DFT results

formula	space group	system	theory	result	expt.
LaRuSi2	P21/m	-	DFT-r2SCAN	shear modulus G 61 GPa; Young modulus 158 GPa	-
YLa3O6	Ia-3	-	DFT-r2SCAN	calculated band gap Eg 3.48 eV	-
CsLaTe2	R-3m	compare: mixture	PBEsol against the same mixture relaxed again	E(compound) − E(competing-phase mixture) in PBEsol -79 meV/atom	-
LaAg2Bi2	Cmcm	-	r2SCAN+rVV10	magnetization M 0.00 μ_B/atom	-
SrS2C2N2	C2/c	-	DFT-HSE06	calculated smallest direct gap 5.08 eV	-
Co2Mg3Dy4	P2/m	(100) face	DFT-r2SCAN	work function φ 2.98 eV	-
B2 CoFe	-	-	DFT-r2SCAN	maximum local magnetic moment 3.09 μB; magnetization 2.46 T; spin polarization ratio at the Fermi energy (absolute value) 18 %; min(E_non-FM) − EFM 338.8 meV per magnetic atom	ordered moment 2.9 μB (for Fe, ordered alloy, neutron diffraction and magnetometer), saturation magnetisation 2.433 T (wairauite)
AlTaNi2	Fm-3m	(110) face, NSP calculation	DFT-r2SCAN	surface energy 2.20 J/m^2	-
Al2TiSi	I4/mmm	-	DFT-r2SCAN	magnetization M 0.00 μ_B/atom	-
Se2I2	Aea2	(320) face	r2SCAN+rVV10	surface energy 0.22 J/m^2	-
cubic WNaO3	-	-	DFT-r2SCAN	formation energy from the elements -2.29 eV per atom	-
AlTh3C3	P4/mmm	-	DFT-r2SCAN	magnetization M 0.00 μ_B/atom	-
Heusler InZrAu2	-	NSP calculation	DFT-r2SCAN	average volume per atom 19.4 Å³ per atom	InZrAu2 (Fm-3m): volume 19.05 Å³/atom (diffraction)
ZnZr6O	P-1	-	the RPA on the bulk modulus (on r2SCAN's orbitals)	bulk modulus in the random-phase approximation 112.4 GPa	-
ZnMg3S4	P-43m	-	DFT-r2SCAN	calculated band gap Eg 3.58 eV	-
V2ZnC	P63/mmc	-	DFT-r2SCAN	formation energy from the elements -0.43 eV per atom	-